formula  symmetry  system  lab value  functional  remark  result
wollastonite-type calcium metagermanate  -  Pb incorporated on the Ge sublattice (site 3 of 3), sublattice concentration 1/6  -  HSE06  -  computed widest band gap in the vicinity of the Fermi level 4.066 eV; computed HOMO-LUMO energy gap ΔEHL 4.066 eV
In6Al2N4As3P  #8  -  -  PBEsol  -  electronic DOS in a window of about ±0.4 eV centered on the Fermi energy 0.086 states/eV per atom; ΔE_mix vs. Pm In3AlN2As2 and Pm In3AlN2P2 1.101 meV per atom
SrCa3Au2O4Cl2  #6  -  -  LDA  doubtful: it includes the strain energy of another functional's geometry  ΔE_mix vs. R-3m Ca2AuO2Cl and R-3m Sr2AuO2Cl 8.682 meV per atom
LaAg3Sb2  P-3m1  (10-10) surface, 16.0 Å film  -  mBEEF  doubtful  vacuum work function 4.3 eV
Rb2PdF3Br  #38  (110) surface, thickness t = 3.6 Å  -  r2SCAN  doubtful: the cells may differ in a second way, such as a distortion that only some of them made, so their differences needn't come from the stated change  computed lowest direct bandgap 2.418 eV
Ba2Ta5O9  #123  neutral O-site vacancy (site 1 of 4), 32-atom cell, chemical potentials of the pure elements  -  MACE-MPA-0 (machine-learned potential)  -  formation energy 6.6 eV
Sc5Rh6Ga  #71  (001) surface, thickness t = 20.0 Å  -  HSE06  -  electronic DOS in a window of about ±0.2 eV centered on the Fermi energy 0.361 states/eV per atom
W2Mo3S10  Cm  sheet, 1 layer  Mo0.6W0.4S2 (alloy, P63/mmc): optical gap 1.83 eV (film, 5.2 nm, A exciton peak in optical transmission)  HISS+SOC  -  computed energy gap 2.1 eV
SrSn2As2  #166  (11-20) surface, thickness t = 8.4 Å  -  HSE06  -  CBM depth below vacuum 3.5 eV
Ti2Cr2CN3  #166  (11-20) surface, thickness t = 4.4 Å  -  r2SCAN  -  electronic DOS in a window of about ±0.2 eV centered on the Fermi energy 0.440 states/eV per atom; degree of spin polarisation around EF 31.00 %; largest on-site spin moment 1.780 μ_B
Y8InSe4  #87  (101) surface, thickness t = 7.5 Å  -  HISS  doubtful: it includes the strain energy of another functional's geometry  surface energy 1.0 J/m²
Zr2Zn2GaAl  #187  -  -  PBEsol  -  bulk modulus K 123 GPa
La2Pd4Ga3Al  C222  Pt substituting for Pd (site 1 of 3), 1 in 12  -  optB88-vdW  -  electronic DOS in a window of about ±0.4 eV centered on the Fermi energy 0.638 states/eV per atom
Ca2CuGe2  C2/m  (010) surface, 4.3 Å film  -  HSE06  doubtful: it includes the strain energy of another functional's geometry  surface energy 1.0 J/m²
TiMoCo6  Pmm2  -  -  r2SCAN  doubtful  magnetic moment per atom 0.9 μB/atom
MoRu2Ni  #44  (100) surface, thickness t = 6.8 Å  -  PBEsol  -  vacuum work function 4.5 eV